Simulation summary

PBEsol run on Ca3MnNiO6 [R-3c, No. 167] (remark: not the ground state) finished: magnetic moment = 0.5 μB/atom
r2SCAN+rVV10 run on MoCo6Ti5 [Cmmm] finished: magnetic moment = 0.6 μB/atom
vdW-DF run on Fe5Pb [P4/mmm], spins alternating (110) planes finished: magnetic moment = 0.0 μB/atom
HSE06 run on CoCuPt4Ru2 [P4/mmm, No. 123], under biaxial strain of -1.5% in the (001) plane finished: magnetic moment = 0.9 μB/atom
LDA+SOC run on AuCu2Ni3 [P6/mmm, No. 191] (remark: doubtful) finished: magnetic moment = 0.2 μB/atom
N12 run on CoFeSi [Pnma, No. 62], under biaxial strain of +1.2% in the (010) plane finished: magnetic moment = 0.6 μB/atom
PBEsol run on Ba2CaRuSe6 [I4/m, No. 87], under biaxial strain of +2.4% in the (001) plane finished: magnetic moment = 0.1 μB/atom
revTPSS run on NaCrS2 (sodium chromium disulfide) [P-3m1, No. 164] finished: magnetic moment = 0.7 μB/atom
HSE12 run on Fe3Cu4 [R3], +4.5% biaxial strain in the (10-10) plane, other dimensions held (remark: doubtful: the cells may be in different spin or electronic states, so their differences needn't come from the stated change) finished: magnetic moment = 1.4 μB/atom
N12 run on CaCo4Mg [F-43m, No. 216], ε_[001] = -0.75%, uniaxial finished: magnetic moment = 0.8 μB/atom
rVV10 run on Fe3Mn2Tl4 [P-3m1, No. 164], at p = 12 GPa finished: magnetic moment = 1.4 μB/atom
OFR2 run on CrIr6Ta [P4/mmm, No. 123] finished: magnetic moment = 0.2 μB/atom
HSE06 run on MnZn2WO6 [P1], spins 120° spiral finished: magnetic moment = 0.0 μB/atom
rMS-RPBEl run on LaMnIn5 [P4/mmm] finished: magnetic moment = 0.4 μB/atom
PBEsol run on K2MoOCl5 (potassium oxopentachloromolybdate(V)) [I4mm, No. 107], ε_[100] = -1%, uniaxial finished: magnetic moment = 0.1 μB/atom
HSE06 run on weberite-type Gd3NbO7 [C2221, No. 20], +1.5% shear deformation between [010] and [100] finished: magnetic moment = 1.9 μB/atom
HSE06 run on MnNbO3 [R-3c, No. 167], AFM stacking of FM (0001) layers finished: magnetic moment = 0.0 μB/atom
HSEsol run on Al2C2CrZr3 [P3m1, No. 156] finished: magnetic moment = 0.3 μB/atom
PBEsol run on Co8CuIr2Ni [C2, No. 5] finished: magnetic moment = 1.2 μB/atom
r2SCAN run on CoInPt6 [P4/mmm, No. 123] (remark: not the ground state) finished: magnetic moment = 0.4 μB/atom
SOGGA run on B2Mn4TaTi [Amm2, No. 38], ε_[100] = +1.6%, uniaxial finished: magnetic moment = 0.1 μB/atom
LDA run on CCo2MgRu [P4/mmm, No. 123] finished: magnetic moment = 0.0 μB/atom
OFR2 run on FeCo3B4 [Pm] finished: magnetic moment = 0.1 μB/atom
WC run on Co2HfP2 [I4/mmm, No. 139] finished: magnetic moment = 0.2 μB/atom
TASK run on LaMg2Ni9 [R-3m, No. 166] (remark: doubtful) finished: magnetic moment = 0.2 μB/atom
r2SCAN run on CoNi4Ru2Al4 [P3m1] finished: magnetic moment = 0.3 μB/atom
HLE17 run on MoReS4 [P-6m2, No. 187] finished: magnetic moment = 0.1 μB/atom
PBEsol run on Co2SnTi [P4/mmm, No. 123], under biaxial strain of +1% in the (001) plane finished: magnetic moment = 0.4 μB/atom [experimental value: Co2SnTi (Fm-3m): net moment = 0.492 μB/atom (at 5 K, by SQUID magnetometry, on a polycrystal)]
HSEsol run on Bi2MnO9Pb3 [P-3m1, No. 164] finished: magnetic moment = 0.2 μB/atom
LDA run on monoclinic double perovskite CrO6SbSr2 [C2/m, No. 12], up-up-down magnetic order finished: magnetic moment = 0.1 μB/atom
rev-vdW-DF2 run on MnTe2 (manganese ditelluride) [Cmce, No. 64], under biaxial strain of +0.8% in the (001) plane finished: magnetic moment = 0.9 μB/atom
LDA (VWN) run on CsTmS2 [R-3m], +1% biaxial strain in the (0001) plane finished: magnetic moment = 0.5 μB/atom